* rhombohedral barium metatitanate, +0.5% axial strain in the [11-20] direction: DFT-PBEsol (remark: without LO-TO splitting) top zone-centre optical mode 512 cm-1 [measured: unstrained BaTiO3 (R3m): highest zone-centre phonon = 522 cm⁻¹ (single crystal, Raman scattering)]
* NbZn2Ga (P4/mmm), -2.25% axial strain in the [100] direction: DFT-HSE06 (remark: without LO-TO splitting) top zone-centre optical mode 258 cm-1
* Ca2Al3Ge (P-6m2): SevenNet-0 (machine-learned potential) (remark: doubtful: it relaxed to a cell whose proportions differ from the given one's by over 8%; without LO-TO splitting) top zone-centre optical mode 336 cm-1
* Ti6O (P-31m): PET-OMat-S (machine-learned potential) (remark: without LO-TO splitting) top zone-centre optical mode 488 cm-1
* Ti2Ir (I4/mmm): DFT-HSE06 (remark: without LO-TO splitting) top zone-centre optical mode 387 cm-1
* Cd2Hg2STe3 (Pmm2): PET-OMAD-S (machine-learned potential) (remark: without LO-TO splitting) top zone-centre optical mode 235 cm-1
* NaLiSe (P4/nmm): DFT-PBEsol (remark: without LO-TO splitting) top zone-centre optical mode 405 cm-1
* BaSr2Ga (P4mm): PET-OMAD-S (machine-learned potential) (remark: without LO-TO splitting) top zone-centre optical mode 113 cm-1
* K2RuZnC6N6 (Fm-3m): MACE-MPA-0 (machine-learned potential) (remark: without LO-TO splitting) top zone-centre optical mode 2169 cm-1
* Ca2BiSbO6 (R-3), same cell size and shape as Ba2BiSbO6: DFT-HSE06 (remark: without LO-TO splitting) top zone-centre optical mode 601 cm-1
* FeGa (Cmcm): DFT-HSE06 (remark: not the ground state; without LO-TO splitting) top zone-centre optical mode 276 cm-1
* Cd4SSeTe2 (R3m), (0001) biaxial strain, ε = +1%: PET-MAD-S 1.6 (machine-learned potential) (remark: without LO-TO splitting) top zone-centre optical mode 263 cm-1